Computed values

Within r2SCAN, a neutral O vacancy (next to 2 Nb) in CsNbWO6 (space group Imma) (36-atom cell, from the pure elements) (remark: doubtful: it includes the strain energy of another functional's geometry) is found to have a defect formation energy of 5.72 eV.
Within r2SCAN, F$_{\mathrm{O}}$ (next to 1 W) in tetragonal tungsten trioxide (WO$_{3}$) (space group P$\bar{4}$2$_{1}$m, #113) (site fraction 1/24) is found to have a calculated max. energy gap near E$_{F}$ of 1.224 eV and a calculated energy separation between the highest filled and lowest empty states of 0.000 eV. In the lab, WO3 (P21/c) shows a band gap of 2.8 eV (n-type).
Te$_{\mathrm{W}}^{0}$ (next to 3 S and 3 Te) in trigonal S1 Se1 Te2 W2 (space group P3m1, #156) (24-atom simulation cell) was studied in r²SCAN+rVV10 (remark: doubtful), where its total magnetization of the cell equals 0.222 μB and its maximum local spin moment equals 0.054 μB.
Ti3Zr3N4 (space group Cm) was studied in PBE, where its average DOS within approximately ±0.4 eV of the Fermi level equals 0.614 states/eV per atom.
Within rev-vdW-DF2, trigonal C4 Ge1 Si3 (space group P3m1, #156) is found to have a mixing enthalpy with respect to P3m1 Ge$_{5}$Si$_{3}$ and P3m1 C$_{5}$Si$_{3}$ of -121.1 meV atom⁻¹.
A (001)-oriented surface of monoclinic aluminum phosphate (AlPO$_{4}$) (space group P2$_{1}$, #4) (13.5 Å thick layer) was studied in LAK (remark: doubtful: it includes the strain energy of another functional's geometry), where its surface formation energy equals 1.05 J m-2.
Within MACE-MPA-0 (machine-learned potential), orthorhombic Ge1 Ni2 Si1 (space group Pmn2$_{1}$, #31) (remark: without LO-TO splitting) is found to have a highest optical phonon frequency at Γ of 355 cm^-1.
Within PBEsol, monoclinic Ge3 N8 Si1 Sn2 (space group Pm, #6) is found to have a mean atomic volume of 13.4 Å3/atom.
A (11$\bar{2}$0)-oriented surface of hexagonal Hf1 N2 Ta1 (space group P$\bar{6}$m2, #187) (7.6 Å thick layer) was studied in PBE, where its ⟨d$_{NN}$⟩ equals 2.121 Å, its slab thickness d between the centres of the outermost atoms equals 6.080 Å and its minimum atomic pair distance r$_{min}$ equals 2.016 Å.
Within MACE-MPA-0+D3(BJ) (machine-learned potential), a sheet of Nb2SeS3Br4 (space group Cm) (2 layers) is found to have a cleavage energy E$_{cl}$ of 0.38 J m-2.
hexagonal C2 Nb1 Si1 (space group P6$_{3}$mc, #186) was studied in r²SCAN+D3(BJ)-ATM, where its average DOS within approximately ±0.4 eV of the Fermi level equals 0.383 states/eV per atom.
A (111)-oriented surface of vacancy-ordered double perovskite cesium tellurium chloride (6.0 Å thick layer) was studied in PBE, where its electron affinity equals 3.52 eV.
Within PBE, rock-salt yttrium antimonide (space group Fm$\bar{3}$m, #225) is found to have a mean atomic volume of 29.9 Å3/atom. In the lab, YSb (Fm-3m) shows a volume of 29.28 Å³/atom (diffraction).
Within r2SCAN, a (0001)-oriented surface of rhombohedral lutetium oxyfluoride (LuOF) (space group R$\bar{3}$m, #166) (18.6 Å thick layer) is found to have an IP of 6.76 eV.
Within LDA, a freestanding sheet of Sb1 Sc1 Sn1 Te4 (remark: doubtful) is found to have an IP of 4.51 eV.
A (11$\bar{2}$0)-oriented surface of niccolite (nickel arsenide) (7.3 Å thick layer) was studied in SevenNet-0 (machine-learned potential), where its surface formation energy equals 0.73 J m-2.
Within revPBE, As$_{\mathrm{Se}}$ (next to 3 Bi) in a sheet of Bi3 Sb1 Se3 Te3 (site fraction 1/6) (remark: doubtful: it includes the strain energy of another functional's geometry) is found to have a substitutional energy of 1.42 eV.
monoclinic As4 Ga1 Li1 Sr4 (space group Cm, #8) was studied in PBE, where its average Sr nearest-neighbor distance equals 3.052 Å.
Within WC, trigonal C2 Mo1 Nb1 (space group P$\bar{3}$m1, #164) is found to have an average DOS within approximately ±0.4 eV of the Fermi level of 0.627 states/eV per atom.
A (110)-oriented surface of monoclinic Pb5 Se4 Te1 (space group C2/m, #12) (8.2 Å thick layer) was studied in HSE06@PBE, where its electron affinity equals 3.53 eV.
Within r2SCAN, V$_{\mathrm{Au}}^{0}$ (12-fold site) in gamma-brass Au$_{5}$Cd$_{8}$ (26-atom simulation cell) is found to have an average outward displacement of the defect's nearest neighbors of -0.003 Å and a maximum change in position of a host atom of 0.609 Å.
Within r2SCAN, hexagonal cesium nickel chloride (CsNiCl$_{3}$) (space group P6$_{3}$/mmc, #194) is found to have a mean atomic volume of 26.9 Å3/atom. As measured, it has a volume of 25.93 Å³/atom (100 K, diffraction).
A freestanding sheet of tetragonal germanium monoxide (GeO) (space group P4/nmm, #129) (5 ML) was studied in LDA, where its IP equals 5.10 eV.
Within PBE, the (110) surface of Ta3NbC4 (space group P4/mmm) (11.2 Å film) is found to have a WF of 3.64 eV.
Within PBE, a (010)-oriented surface of monoclinic Cd1 O4 Zn3 (space group Cm, #8) (8.3 Å thick layer) (remark: doubtful: it includes the strain energy of another functional's geometry) is found to have a surface formation energy of 0.95 J m-2.
Within PBEsol, V$_{\mathrm{Nb}}^{0}$ (site 2 of 2) in rhombohedral Hf1 Nb3 O8 (space group R$\bar{3}$m, #166) (36-atom simulation cell) is found to have an average outward displacement of the defect's nearest neighbors of 0.180 Å and a maximum change in position of a host atom of 0.242 Å.
Within PBE+D3(BJ), trigonal Nb1 Se3 Te1 W1 (space group P3m1, #156) is found to have a unit cell dimension a of 3.389 Å and a lattice parameter c of 13.01 Å.
H$_{\mathrm{i}}^{0}$ in tetragonal nickel (Ni) (space group I4/mmm, #139) (27-atom supercell at +1.5% equibiaxial strain parallel to (001), pure elements as reservoirs) was studied in PBE, where its defect formation energy equals 0.06 eV.
Within PBEsol, Rb12IClBr10 (space group C2/m) is found to have a m$_{e}$* of 0.31 m₀.
A (010)-oriented surface of orthorhombic Ge1 O4 Si1 (space group Cmmm, #65) (15.3 Å thick layer) was studied in MS2, where its calculated VBM–CBM gap equals 2.58 eV.
C$_{\mathrm{N}}$ (site 1 of 2) in orthorhombic H3 Li4 N3 Zn1 (space group Imm2, #44) (16.7% C doping) was studied in r2SCAN, where its calculated max. energy gap near E$_{F}$ equals 1.375 eV and its calculated energy separation between the highest filled and lowest empty states equals 0.664 eV.
A (010)-oriented surface of orthorhombic calcium magnesium silicide (CaMgSi) (space group Pnma, #62) (4.4 Å thick layer) was studied in PBEsol, where its surface formation energy equals 0.97 J m-2.